Simulation summary

| formula | symmetry | system | method | remark | result | measured |
|---|---|---|---|---|---|---|
| AuIn₂ | Pnma, orthorhombic | -1% (001) biaxial strain | DFT-PBEsol | - | volume per atom 21.6 Å3/atom | unstrained AuIn2 (Fm-3m): volume 22.91 Å³/atom (diffraction) |
| Fe5CoNi2 | I4/mmm | +2% biaxial strain in the (001) plane | DFT (r2SCAN) | - | total magnetic moment per atom 2.12 μ_B/atom | - |
| Sn₅ZnSe₅Te | Pmm2, orthorhombic | - | DFT-PBEsol | - | E_f -0.37 eV per atom | - |
| calcium thioaluminate (CaAl₂S₄) | I422, tetragonal | - | GW (G₀W₀@r2SCAN) | - | calculated electronic band gap 5.42 eV | CaAl2S4 (Fddd): optical gap 4.83 eV (at 13 K, by optical absorption, on a single crystal) |
| Co6GaAl5 | Cmmm | +1% biaxial strain in the (001) plane | hybrid DFT (HSE06) | - | D(E) averaged from about 0.4 eV below to about 0.4 eV above EF 0.270 states/eV per atom; E_strain 2.796 meV/atom; ⟨σ∥⟩ (tension positive) 4.026 GPa | - |
| Sb₂SSe₂ | Cc, monoclinic | - | DFT-PBEsol | doubtful | relative permittivity εr (electronic contribution, averaged over directions) 14.32; directionally averaged long-wavelength refractive index 3.784 | - |
| CsIrF₆ | R-3m, rhombohedral | +0.75% strain applied along the [0001] axis | DFT-PBEsol | doubtful: the average over energy may be far from the value at the Fermi level itself, and can even change the other way | D(E) averaged from about 0.2 eV below to about 0.2 eV above EF 0.969 states/eV per atom | - |
| Y₂CoPt₃Si₄ | P-4m2, tetragonal | - | r2SCAN+rVV10 | - | total magnetic moment per atom 0.10 μ_B/atom | - |